DFT results

Within DFT (r2SCAN), tetragonal CrNi9Cu2 in P4/mmm is found to have a volume per atom of 10.8 Å³/atom. Within r²SCAN+rVV10, orthorhombic HfBi2 in Pnnm is found to have a volume per atom of 26.4 Å³/atom. Within r²SCAN+U, tetragonal Rb2SrNp2O7 in I4/mmm is found to have a volume per atom of 17.7 Å³/atom. Within DFT (r2SCAN), cubic YMgRhAu in F-43m is found to have a volume per atom of 19.0 Å³/atom. Co4CuGa11 in P2/m was studied in DFT (r2SCAN), where its volume per atom equals 15.1 Å³/atom. monoclinic Ba2Ca3Bi4 in P21/c was studied in r²SCAN+rVV10, where its volume per atom equals 35.6 Å³/atom. tetragonal GdRhPO in P4/nmm was studied in DFT (r2SCAN), where its volume per atom equals 15.9 Å³/atom. Within DFT (r2SCAN), YAuZn in Pnma is found to have a volume per atom of 20.3 Å³/atom. Within DFT (r2SCAN), Zr2PdCu in P4/mmm is found to have a volume per atom of 18.0 Å³/atom. monoclinic tantalum disulfide in C2/m was studied in r²SCAN+rVV10, where its volume per atom equals 19.5 Å³/atom. As measured, TaS2 (Fmm2) has a volume of 35.06 Å³/atom (diffraction). Within DFT (r2SCAN), orthorhombic LaCu3In2 in Cmmm is found to have a volume per atom of 19.3 Å³/atom. tetragonal MnPdPt2 in P4/mmm was studied in DFT (r2SCAN), where its volume per atom equals 14.9 Å³/atom. trigonal TlPbSbCl6 in P-31c was studied in r²SCAN+rVV10, where its volume per atom equals 32.7 Å³/atom. rhombohedral CuSe3I in R-3m was studied in r²SCAN+rVV10, where its volume per atom equals 27.0 Å³/atom. Measurements on it find a volume of 26.84 Å³/atom (293 K, diffraction). rhombohedral YRu3Si7 in R-3c was studied in DFT (r2SCAN), where its volume per atom equals 15.1 Å³/atom. triclinic C15H13Cl3N3NdO in P-1 was studied in r²SCAN+rVV10, where its volume per atom equals 11.2 Å³/atom.